Compound, Symmetry, Case, Method, Remark, Result, experimental value
ZrSn3Se3S5, P1, -, r²SCAN+D3(BJ), doubtful, harmonic mean of the directional hole effective masses 0.591 m₀, -
monoclinic HfO2, P21/c, -, SevenNet-l3i5 (machine-learned potential), -, cell volume per atom 11.7 Å^3/atom, volume 11.53 Å³/atom (diffraction)
alpha-quartz germanium dioxide(0001) slab, P3221, 7.5 Å thick film, DFT (LDA), -, valence band maximum below the vacuum level 8.47 eV, -
In4Ga4As6SbP, Pm, -, DFT-PBEsol, -, density 5.383 g/cm^3; avg. NN distance rNN 2.507 angstrom; lattice parameter a 7.247 angstrom; length of lattice vector b 4.168 angstrom; length of lattice vector c 13.90 angstrom; β (conventional cell) 100.0 °, -
AgGaSeTe, P3m1, -, DFT-PBE, -, cell volume per atom 23.5 Å^3/atom, -
NiAs2 (nickel diarsenide), -, "thin (111)-oriented layer, approx. thickness 10 Å, Bi instead of the outermost As", DFT (LDA), -, DOS within ~0.2 eV of EF 0.638 states/eV per atom, -
F8SnTi, Cmmm, -, DFT (LDA), -, formation energy from the elements -3.05 eV/atom, -
chalcopyrite As2BeSi(110) slab, I-42d, 3.8 Å thick film, MACE-MPA-0 (machine-learned potential), -, surface energy σ 0.77 J/m^2, -
WN (tungsten mononitride), P63mc, "(10-10)-oriented surface, 5.1 Å thick film", DFT-PBE, doubtful, DOS within ~0.4 eV of EF 0.814 states/eV per atom, -
ordered Hf0.5Ti0.5O2(001) slab, P2/c, 7.7 Å thick film, revPBE, -, valence band maximum below the vacuum level 5.92 eV, -
ordered PbSe0.6Te0.4(100) slab, C2/m, 19.1 Å thick film, DFT-PBEsol, -, E_vac − E_CBM 4.11 eV, -
TiTaRu2, P4/mmm, "(110) surface, 8.7 Å film", r²SCAN+rVV10, -, DOS within ~0.2 eV of EF 0.614 states/eV per atom, -